| Compound | Space group | System | Functional | Remark | Result | measured |
|---|---|---|---|---|---|---|
| Pd5Ni | P4/mmm | (101) surface, 7.9 Å film | HSE06 hybrid DFT | - | magnetic moment per atom 0.6 μB/atom | - |
| 1T-titanium disulfide | - | Pd atom occupying a Ti lattice site (Pd_{Ti}), substituted fraction x = 1/9 | HSEsol | - | calculated maximum gap around the Fermi energy 0.680 eV; calculated occupied-unoccupied gap 0.680 eV | TiS2 (P-3m1): band gap 0.3 eV (give or take 0.1, an indirect gap, at an unstated temperature, by angle-resolved photoemission, on a nearly stoichiometric sample) |
| SnSeTe | C2 | - | HSEsol | - | median photon energy hν for optical transitions 2.240 eV | - |
| beta-diniobium carbide(10-10) slab | P-31m, #162 | slab thickness = 10.9 Å | r2SCAN meta-GGA | - | WF 3.5 eV | - |
| Hf3ZrTiSe10 | - | free-standing 2D crystal | optPBE-vdW | - | E_vac − E_VBM 5.7 eV | - |
| CaZrP(100) slab | P4/nmm, #129 | slab thickness = 18.5 Å | GGA-PBEsol | - | WF 3.4 eV | - |
| Cu10Sn3 | P63/m | Bi substituting for Sn, 1 in 6 | GGA-PBEsol | - | density of electronic states g(E) within roughly 0.4 eV on either side of the Fermi level 0.253 states/eV per atom | - |
| CaScCu2Ge2(11-20) slab | P-3m1, #164 | slab thickness = 6.3 Å | HSE03 | doubtful: it includes the strain energy of another functional's geometry | surface formation energy 1.4 J/m2 | - |
| Pt5S4Se5Te | P3m1, #156 | Al atom occupying a Pt lattice site (Al_{Pt}) (site 3 of 5), substituted fraction x = 1/15 | SevenNet-l3i5+D3(BJ) (machine-learned potential) | - | substitution energy E_sub -1.1 eV | - |
| chromium phosphide (CrP) | P-6m2, #187 | S atom occupying a P lattice site (S_{P}), dopant: S, 5.56% | r2SCAN meta-GGA | - | density of electronic states g(E) within roughly 0.4 eV on either side of the Fermi level 0.528 states/eV per atom | - |
| ZrSn4S2Se8 | P3m1, #156 | P atom occupying a Se lattice site (P_{Se}) (site 5 of 8), substituted fraction x = 1/24 | r2SCAN+D3(BJ) | - | total spin moment m_s of the cell 1 Bohr magnetons; maximum atom-resolved spin moment 0.443 Bohr magnetons | - |
| In2Al3P3As2 | Cm | - | GGA-PBEsol | - | calculated E_gap 1.3 eV | - |
| ZnMoO4 | P2/c | - | GGA-PBEsol | - | volume 11 Å³/atom | ZnMoO4 (P-1): volume 14.27 Å³/atom (diffraction) |
| Y4CBiSb | Cmcm, #63 | - | MACE-MPA-0 (machine-learned potential) | - | formation energy per atom -0.8 eV/atom | - |
| Y6In3O2(101) slab | I4/mmm, #139 | slab thickness = 9.1 Å | GGA-PBEsol | - | WF 2.8 eV | - |
| Ir3Rh2 | I4/mmm, #139 | Co atom occupying a Rh lattice site (Co_{Rh}), substituted fraction x = 1/10 | HSEsol | doubtful | total spin moment m_s of the cell 3.317 Bohr magnetons | - |